r²SCAN gives Al6Na8Si6O25 (R3, rhombohedral) a volume of 15.3 Å³ per atom.
r2SCAN+rVV10 gives CrTeSe4 (P2/c, monoclinic) a formation energy of -0.34 eV per atom.
HSE06 gives Ba2ZnP2O8 (C2/m, monoclinic) a calculated least direct gap of 5.70 eV.
a Pourbaix diagram (r2SCAN, with tabulated energies of ions and oxides) predicts that Zr7Sr2O16 (R-3, rhombohedral) (pH: 7) has a driving force to decompose in water at pH 7 and 1.23 V of 0.09 eV per atom, a share of its atoms other than O and H that dissolve or leave as gas at pH 7 and 1.23 V of 22 % and a volume of the solids with oxygen that it turns into at pH 7 and 1.23 V, over its own of 0.8.
r²SCAN predicts that ZrCu2Te3 (C2/m, monoclinic) has a calculated least direct gap of 0.24 eV and a calculated band gap with spin-orbit coupling of 0.00 eV.
GW (G0W0 from HSE06) gives ordered In0.2Ga0.8Sb (R3m, rhombohedral) (start: HSE06) a calculated band gap of 0.48 eV.
r²SCAN predicts that ordered In0.125Ga0.875Sb (F-43m, cubic) has a bulk modulus of 52 GPa.
r²SCAN gives SnPb2O6 (C2/c, monoclinic) a net magnetic moment of 0.00 μB per atom.
r2SCAN+rVV10 gives perite (BiPbO2Cl) an electrons' distance to the next band at their edge of 0.81 eV, a holes' least distance to the next band, among the states near their edge of 0.00 eV, a hole mass in the lightest direction of 1.25 mₑ, a hole mass in the heaviest direction of 2.98 mₑ, a distance from the holes' edge to the other spin's of 0.00 eV and a holes' distance to the next band at their edge of 0.87 eV.
r2SCAN+rVV10 gives MgLu2Se4 (Fd-3m, cubic) a bulk modulus of 61 GPa.
r²SCAN gives VSi15N32 (R-3, rhombohedral) a calculated band gap of 0.73 eV.
HSE06 gives SnZnK2Se4 (I-42m, tetragonal) a volume of 28.1 Å³ per atom.
HSE06 gives ordered MgGe0.5Si0.5N2 (Pmn21, orthorhombic) a calculated least direct gap of 4.00 eV, a density of 3.85 g/cm³ and an energy above competing phases of 54 meV/atom.
r²SCAN predicts that Fe8N (I4/mmm) has a largest atomic moment of 3.02 μB, a magnetisation of 2.43 T and a size of the spin polarisation at Fermi level of 39 %. As measured, it has an ordered moment of 2.8 μB (α'', powder, for Fe, 298 K, average over Fe sites, approximate, neutron diffraction) and a saturation magnetisation of 2.41 T (298 K).
r²SCAN gives Nb7CuLi24O28 (P1, triclinic) a bulk modulus of 92 GPa.
r²SCAN gives GaNbTi2(001) surface (Cmcm, orthorhombic) a surface energy of 2.18 J/m².
r²SCAN predicts that NbSmNaKO5(001) surface (P4/nmm, tetragonal) (remark: 4f levels left out) has an ionization potential of 4.19 eV.
GGA-PBEsol predicts that A15 Mo3Sn (Pm-3n) (elements: metals) has an energy of the cheapest swap of two unlike atoms of 2.50 eV.
r²SCAN gives Ga4Mg8Sr (I4/mmm, tetragonal) a density of 3.36 g/cm³, an energy above competing phases of 45 meV/atom, a cohesive energy of 2.25 eV/atom and a states at Fermi level of 0.33 per eV per atom.
LDA predicts that Ta2CTe2 (P-3m1, trigonal) has a net magnetic moment of 0.00 μB per atom.
r²SCAN gives half-Heusler NiScSb(110) surface (no spin) an ionization potential of 3.90 eV.
r2SCAN+rVV10 gives SnIBr(102) surface (Pnma, orthorhombic) a surface energy of 0.22 J/m².
r2SCAN+rVV10 gives Cu5Sm4P7(102) surface (I-42m, tetragonal) a work function of 4.03 eV.
r²SCAN gives MnErSi(101) surface (Pnma, orthorhombic) (remark: on (101), next to Er and Mn) an energy of H2O's fragments side by side in r2SCAN of -2.91 eV.
r²SCAN predicts that PbNiY (P63mc, hexagonal) has a bulk modulus of 84 GPa.
r²SCAN gives Al7Ca2(11-20) surface (R-3m, rhombohedral) a work function of 3.98 eV.
a hydrogen-like model (on r2SCAN's band mass) predicts that the Cu interstitial (Cu(i)) in Ga2Zn2O5 (R3m, rhombohedral) (remark: a hydrogen-like estimate) has a defect's donor level, below the conduction-band bottom of 0.02 eV.
r2SCAN+rVV10 predicts that Cu3K3As2 (R-3m, rhombohedral) has a volume of 23.8 Å³ per atom.
r²SCAN predicts that FeCoB (Fmmm) has a calculated band gap of 0.00 eV.
r²SCAN gives Ag2Mg3 (I4/mmm, tetragonal) a bulk modulus of 61 GPa.
r2SCAN+U predicts that Ti4BaO9(001) surface (Pmmn, orthorhombic) has an ionization potential of 7.36 eV.
r²SCAN predicts that Ta3Ti2B6(131) surface (Cmmm, orthorhombic) has a work function of 4.28 eV.